Calculated properties

- MgZrPd2 in P63/mmc: DFT (r2SCAN) mean atomic volume 17.9 Å³ per atom
- Al7P2As3Sb2 in R3m: DFT (PBEsol) mean atomic volume 23.9 Å³ per atom
- rhombohedral Au4In3Sn3Sb2 in #160, +0.5% biaxial strain parallel to (0001): DFT (PBEsol) mean atomic volume 24.6 Å³ per atom
- cubic IrBiSe in #198, -0.8% uniaxial strain parallel to [111]: DFT (PBEsol) mean atomic volume 20.8 Å³ per atom
- orthorhombic RbZnAuTe2 in #67, -1.2% biaxial strain parallel to (010): DFT (PBEsol) mean atomic volume 31.8 Å³ per atom
- tetragonal BaFe2SnO6 in #123: rigid-ion Morse (force field) mean atomic volume 11.8 Å³ per atom
- PuGe2 in P6/mmm: DFT (PBEsol) (remark: not the ground state) mean atomic volume 20.2 Å³ per atom [lab value: PuGe2 (I41/amd): volume = 19.36 Å³/atom (diffraction)]
- CaO in Pm-3m: hybrid DFT (HSE06) mean atomic volume 12.4 Å³ per atom [lab value: CaO (Fm-3m): volume = 13.95 Å³/atom (298 K, diffraction)]